DFT results

HSE run on TiFeO3 (Amm2) (remark: without LO-TO splitting) finished: maximum zone-center phonon frequency (no LO-TO splitting) = 679 cm-1; vs measured: TiFeO3 (ilmenite, R-3): highest zone-centre phonon 681.7 cm⁻¹ (300 K, Raman spectroscopy)
r²SCAN run on Hf2GaP (hafnium gallium phosphide) (Cmcm, no. 63) (remark: without LO-TO splitting) finished: maximum zone-center phonon frequency (no LO-TO splitting) = 408 cm-1
r²SCAN run on BaPdLi2 (R-3m), on the lattice of BaPdAg2 (remark: without LO-TO splitting) finished: maximum zone-center phonon frequency (no LO-TO splitting) = 347 cm-1
HISS run on Pt2CoAl3 intermetallic (P4/mmm, no. 123) (remark: without LO-TO splitting) finished: maximum zone-center phonon frequency (no LO-TO splitting) = 408 cm-1
LDA+SOC run on CsCuC2 (cesium copper carbide) (P4/mmm, no. 123) (remark: without LO-TO splitting) finished: maximum zone-center phonon frequency (no LO-TO splitting) = 1983 cm-1; vs measured: CsCuC2 (P42/mmc): highest zone-centre phonon 1945 cm⁻¹ (powder, Raman)
r²SCAN+D3(BJ)-ATM run on pyrochlore Cd2Ta2O7 (remark: without LO-TO splitting) finished: maximum zone-center phonon frequency (no LO-TO splitting) = 927 cm-1
GGA-PBEsol run on RbHgAuS2 (rubidium mercury gold sulfide) (Cmme, no. 67) (remark: without LO-TO splitting) finished: maximum zone-center phonon frequency (no LO-TO splitting) = 336 cm-1
r²SCAN run on Rh2CdMg3 (Cmmm) (remark: without LO-TO splitting) finished: maximum zone-center phonon frequency (no LO-TO splitting) = 316 cm-1